Simulation summary

1. rhombohedral Pb2HfZrO6 in R3m: PBEsol (remark: without LO-TO splitting) top optical phonon 805 cm⁻¹
2. bct elemental tin in I4/mmm, -1.2% biaxial strain in the (110) plane: LDA (remark: doubtful) energy relative to the unstrained cell 1.664 meV/atom
3. tetragonal GaBAs2 in P-4m2: PBE volume 18.5 Å³ per atom
4. tetragonal Al3Sb2Bi in I-4m2: optB88-vdW bulk modulus 46 GPa
5. tetragonal TlReS4 in I41/amd, at 3 GPa: PBEsol computed band gap 0.38 eV
6. A-type scandium sesquioxide: PBE computed smallest direct gap 3.885 eV [experiment: Sc2O3 (Ia-3): band gap 5.7 eV]
7. trigonal SnZr3SSe7 in P3m1: PBE+D3(BJ) energy of formation -1.14 eV per atom
8. CaMgAsCl in Pmm2: r2SCAN (remark: doubtful: the gap is so narrow that the bands may be inverted) mean electron mass 0.19 electron masses
9. hexagonal silicon(IV) oxide in P6222, -0.5% uniaxial strain along [0001]: non-SCC DFTB (tight binding) energy relative to the unstrained cell 0.098 meV/atom, uniaxial stress, positive in tension -0.478 GPa
10. tetragonal Pb2AlNbO6 in P4/mmm: PBE density 8.355 g/cm³, mean distance to the nearest neighbour 2.107 Å, lattice constant a 3.984 Å, lattice constant c 7.891 Å, mean distance from the Pb site to its 12 nearest neighbours 2.815 Å
11. monoclinic Mg2CdZnTe4 in Pm: PBEsol computed smallest direct gap 1.308 eV
12. In4Se3S in P-3m1, P-3m1 order with 17% unlike pairs: r2SCAN mean electron mass 0.14 electron masses
13. orthorhombic AlB3N2P2 in Amm2: PBEsol lattice constant a 3.075 Å, lattice constant b 5.986 Å, lattice constant c 8.837 Å, density 3.050 g/cm³, mean distance to the nearest neighbour 1.772 Å
14. cubic HfO2 in Fm-3m: HSE06@PBE computed smallest direct gap 5.600 eV [experiment: HfO2 (monoclinic, P21/c): smallest direct gap 5.61 eV (powder, 300 K, diffuse reflectance)]
15. monoclinic Li4VCO6 in C2: r2SCAN net moment 0.08 μB per atom
16. cubic ZnCd3O4 in P-43m, -0.5% biaxial strain in the (001) plane: r2SCAN+rVV10 energy relative to the unstrained cell 0.116 meV/atom, mean in-plane stress, positive in tension -0.238 GPa